| Formula | Space group | Case | Theory | Remark | Result | measured |
|---|---|---|---|---|---|---|
| SSeTeZn$_3$ | P3m1, trigonal | (0001) plane strained biaxially by -1.5% | DFT (PBE) | - | E$_{strain}$ 4.272 meV/atom; half-trace of the in-plane stress tensor (compression negative) -1.766 GPa | - |
| ordered Cd$_{0.5}$Zn$_{0.5}$Se | P6$_3$mc, hexagonal | (0001) plane strained biaxially by +3% | HSE06@PBE | - | computed minimum direct band gap 1.590 eV | unstrained Cd0.5Zn0.5Se (alloy, F-43m): band gap 2.1 eV (experimental value quoted from Adachi's 2009 compilation) |
| MgZnO2 | P3m1 | -1% uniaxial strain along [0001] | HSE06@PBE | - | computed bandgap energy 3.4 eV | MgZnO2 (alloy, P63mc): band gap 4.5 eV (film) |
| NbSi | Cmmm, orthorhombic | - | DFT (PBE) | - | electronic density of states near the Fermi level (within about 0.2 eV) 0.520 states/eV per atom | - |
| SbScSeTe$_2$ | - | isolated sheet | PET-OMat-S (machine-learned potential) | - | mean 2D Young's modulus 58.84 N/m | - |
| AgF$_5$Li$_4$ | I4/mmm, tetragonal | - | SevenNet-l3i5 (machine-learned potential) | - | lowest ω$_{opt}$(Γ) (< 0 if imaginary) -155.3 cm^-1 | - |
| BiBrS | - | isolated sheet | HSEsol | - | computed minimum direct band gap 2.321 eV | - |
| B31 NiSi | - | pressure: 20 GPa | r2SCAN meta-GGA | without LO-TO splitting | highest-frequency Γ mode without LO–TO splitting 458 cm^-1 | NiSi (Pnma): highest zone-centre phonon 398 cm⁻¹ (film, Raman scattering at room temperature) |